DFT results

Formula; Symmetry; Case; Method; Remark; Result; measured
ZnCaO₂ (001); Pnma, No. 62; 10.7 Å film; r²SCAN+D3(BJ)-ATM; -; surface energy 1.6 J/m2; -
Ga₃AuPd₂Mg₃; P-62m, No. 189; neutral magnesium antisite on the palladium site (MgPd), 27-atom cell; v2-sregTM; doubtful; density of states within about 0.4 eV of the Fermi level 0.300 states/eV per atom; -
MgZn2O3; Cc; (010) surface, 14.5 Å film; DFT-HSE06; -; electron affinity 3.2 eV; -
ordered Cd₀.₅Hg₀.₅Te; P3m1, No. 156; -; BLYP; -; calculated gap between filled and empty levels 0.000 eV; -
AgRh₄Sr₂Sb₃; P-4m2, No. 115; palladium incorporated on the rhodium sublattice (PdRh) (site 1 of 3), 1 in 16; BEEF-vdW; doubtful: it includes the strain energy of another functional's geometry; substitution energy 0.1 eV; -
Cr₂FeS₄; C2/m, No. 12; -; r²SCAN-L; doubtful: it includes the strain energy of another functional's geometry; formation energy -0.6 eV/atom; Cr2FeS4 (Fd-3m): formation enthalpy = -488 kJ/mol (at 298 K, by galvanic cell measurements)
MnCa₃N₃; Cmcm, No. 63; neutral manganese monovacancy (VMn), 56-atom cell; r²SCAN+rVV10; doubtful: the moment doesn't fit the electron count, so bands are partly filled on this k-mesh; calculated gap between filled and empty levels 0.000 eV; -
β-Cr₂N; P-31m, No. 162; -; N12; -; density of states within about 0.4 eV of the Fermi level 1.111 states/eV per atom; -
Ca₃N₂ (10-11); P-3m1, No. 164; 17.8 Å film; WC; doubtful: it includes the strain energy of another functional's geometry; surface energy 0.7 J/m2; -
Pb₃SnFe₂; Fmm2, No. 42; -; SevenNet-l3i5 (machine-learned potential); -; bulk modulus 81 GPa; -
ScSr₂O₃Cl; P4/nmm, No. 129; -; DFT-HSE06; -; formation energy -3.2 eV/atom; -
SnPt₃Ca₂; R-3m, No. 166; nickel incorporated on the platinum sublattice (NiPt), 1 in 12; r²SCAN+rVV10; -; density of states within about 0.4 eV of the Fermi level 0.436 states/eV per atom; -